## Li₂ZnGa [F4̄3m, cubic]
r2SCAN, from the optical spectrum results
intraband plasma frequency: 7.39 eV

## Ta₂SbS₄ [P3̄m1, trigonal]
r2SCAN+rVV10, from the optical spectrum results
intraband plasma frequency: 4.47 eV

## CaMg₆ZrB₄ [P3m1, trigonal], wavelength: 800, thickness: 10
PBEsol, from the optical spectrum results
intraband plasma frequency: 4.05 eV

## Li₈AlN [P3m1, trigonal]
r2SCAN, from the optical spectrum results
intraband plasma frequency: 5.30 eV

## YSbTe₄ [P4/nmm, tetragonal]
r2SCAN+rVV10, from the optical spectrum results
intraband plasma frequency: 6.99 eV

## BaMgTl₃ [I4̄m2, tetragonal], wavelength: 250, thickness: 10
PBEsol, from the optical spectrum results
intraband plasma frequency: 3.90 eV

## PdTe2 [Pa-3], wavelength: 250, thickness: 10
PBEsol, from the optical spectrum results
intraband plasma frequency: 2.89 eV
measured: PdTe2 (P-3m1): plasma energy = 4.5 eV (roughly, in the basal plane, at a low temperature, from the optical conductivity's spectral weight, on a single crystal)

## Ca2HgN [Cmcm]
r2SCAN+rVV10, from the optical spectrum results
intraband plasma frequency: 3.42 eV